Simulation summary

When RbBS$_3$ in P2$_1$/c, No. 14 is calculated with DFT (r2SCAN), the average volume per atom is 23.9 Å3/atom. Measurements on it find a volume of 23.33 Å³/atom (diffraction).

When CuTaO$_3$ in R-3c, No. 167 is calculated with vdW-DF-cx, the average volume per atom is 11.0 Å3/atom.

We ran r2SCAN+rVV10 on Mg3PoSe2 in Cmc21 and found that its average volume per atom is 29.1 Å3/atom.

We ran r2SCAN0 on K$_2$LiAlF$_6$ in P6$_3$mc, No. 186 and found that its average volume per atom is 12.2 Å3/atom. In experiments on K2LiAlF6 (Fm-3m), the volume is 12.06 Å³/atom (diffraction).

We ran r2SCAN+rVV10 on Ag$_2$TcBr$_6$ in R-3, No. 148 and found that its average volume per atom is 26.6 Å3/atom.

We ran r2SCAN+rVV10 on V$_2$O$_5$ (vanadium(V) oxide) in P2$_1$/m, No. 11 and found that its average volume per atom is 12.9 Å3/atom. In the lab, V2O5 (Pmmn) shows a volume of 12.65 Å³/atom (diffraction).

When Li$_3$CoO$_3$ in P1, No. 1 is calculated with DFT (r2SCAN), the average volume per atom is 7.9 Å3/atom.

When FeClF$_2$ in I4$_1$/amd, No. 141 is calculated with r2SCAN+U, the average volume per atom is 19.8 Å3/atom.

We ran r2SCAN+rVV10 on Cs$_4$AuCl$_5$ in Amm2, No. 38 and found that its average volume per atom is 32.6 Å3/atom.

We ran DFT (r2SCAN) on Fe$_3$Co$_4$Ga in Im-3m, No. 229 and found that its average volume per atom is 11.5 Å3/atom.

When KBaInP$_2$ in Cmc2$_1$, No. 36 is calculated with DFT (PBE), the average volume per atom is 31.7 Å3/atom.

We ran DFT (PBEsol) on Zr$_8$Fe$_4$B in Fd-3m, No. 227 and found that its average volume per atom is 17.0 Å3/atom.

We ran DFT (r2SCAN) on La6Mg2As7 in R-3 and found that its average volume per atom is 28.4 Å3/atom.

We ran DFT (r2SCAN) on YUSe5 in Pmmn and found that its average volume per atom is 23.1 Å3/atom.

We ran DFT (r2SCAN) on ScZr$_2$OsCu$_2$ in P4/mmm, No. 123 and found that its average volume per atom is 17.3 Å3/atom.

We ran DFT (PBE) on Re$_3$P in Cmcm, No. 63 and found that its average volume per atom is 14.1 Å3/atom.

We ran DFT (r2SCAN) on ZrNb4Be2Si in I4/mcm and found that its average volume per atom is 15.7 Å3/atom.

When LiOs$_2$P$_2$ in I4/mmm, No. 139 is calculated with DFT (r2SCAN), the average volume per atom is 14.8 Å3/atom.

We ran DFT (r2SCAN) on VWN$_2$ in P6$_3$/mmc, No. 194 (spin-restricted) and found that its average volume per atom is 9.4 Å3/atom.

We ran DFT (r2SCAN) on U$_4$Si$_3$ in C2/m, No. 12 and found that its average volume per atom is 18.9 Å3/atom.

When U2ReOs2 in Cmcm (no spin) is calculated with DFT (r2SCAN), the average volume per atom is 17.2 Å3/atom.

We ran hybrid DFT (HSE06) on TlCu(CN)$_2$ in P2$_1$/c, No. 14 and found that its average volume per atom is 22.1 Å3/atom.

We ran r2SCAN+rVV10 on 2M-tungsten disulfide in C2/m, No. 12 and found that its average volume per atom is 18.3 Å3/atom. Measurements on WS2 (R3m) find a volume of 17.74 Å³/atom (diffraction).

When LuBiWO$_6$ in Cc, No. 9 is calculated with hybrid DFT (HSE06), the average volume per atom is 13.2 Å3/atom.

When Ni2BeGe in Fm-3m is calculated with DFT (r2SCAN), the average volume per atom is 10.5 Å3/atom.

We ran DFT (PBE) on LuY$_3$O$_6$ in R-3, No. 148 and found that its average volume per atom is 15.0 Å3/atom.

When CsMoF$_4$ in P2/m, No. 10 is calculated with DFT (r2SCAN), the average volume per atom is 19.2 Å3/atom.

When Eu$_2$SiS$_4$ (europium thiosilicate) in P2$_1$/m, No. 11 is calculated with r2SCAN+rVV10, the average volume per atom is 23.1 Å3/atom. Experimentally, it has a volume of 23.94 Å³/atom (diffraction).

We ran HSEsol on ordered Hg$_{0.25}$Cd$_{0.75}$Te in P-43m, No. 215 and found that its average volume per atom is 34.0 Å3/atom.

We ran DFT (r2SCAN) on Y$_6$OsCdZn in Immm, No. 71 and found that its average volume per atom is 27.0 Å3/atom.

When Rb2S in Pnma is calculated with DFT (r2SCAN), the average volume per atom is 35.2 Å3/atom. When Rb2S (Fm-3m) is measured, the volume is 37.31 Å³/atom (diffraction).

When ScThS$_3$ in Cmcm, No. 63 is calculated with r2SCAN+rVV10, the average volume per atom is 21.2 Å3/atom.